AM05 run on CeRhIn5 (P4/mmm) finished: C33 = 137 GPa, C44 = 49.2 GPa, C66 = 42.2 GPa; vs lab value: C33 = 141.4 GPa (tetragonal HoCoGa5 type, single crystal, 300 K, resonant ultrasound spectroscopy), C44 = 43.4 GPa (tetragonal HoCoGa5 type, single crystal, 300 K, resonant ultrasound spectroscopy), C66 = 41.8 GPa (tetragonal HoCoGa5 type, single crystal, 300 K, resonant ultrasound spectroscopy)
vdW-DF2 run on K2NiF4-type distrontium ruthenate finished: C33 = 210 GPa, C44 = 59.0 GPa, C66 = 53.1 GPa; vs lab value: C33 = 257.2 GPa (tetragonal layered perovskite, single crystal, 4 K, resonant ultrasound spectroscopy), C44 = 69.5 GPa (tetragonal layered perovskite, single crystal, 4 K, resonant ultrasound spectroscopy), C66 = 65.5 GPa (tetragonal layered perovskite, single crystal, 4 K, resonant ultrasound spectroscopy)
r²SCAN run on Re₂C (P6₃/mmc, hexagonal) finished: C33 = 995 GPa, C44 = 266 GPa, C66 = 267 GPa
revPBE run on scheelite-type lithium gadolinium fluoride finished: C33 = 126 GPa, C44 = 31.9 GPa, C66 = 23.7 GPa
revPBE+D3 run on rock-salt silver chloride finished: C33 = 73.9 GPa, C44 = 3.5 GPa, C66 = 3.5 GPa; vs lab value: C44 = 6.2 GPa (295 K)
revTPSS run on titanium silicon carbide (P6₃/mmc, hexagonal) finished: C33 = 372 GPa, C44 = 168 GPa, C66 = 146 GPa
LAK run on reedmergnerite (NaSi₃BO₈) finished: C33 = 131 GPa, C44 = 61.9 GPa, C66 = 43.1 GPa
PBE+U run on Tb3Fe5O12 (Ia-3d) finished: C33 = 242 GPa, C44 = 68.6 GPa, C66 = 68.6 GPa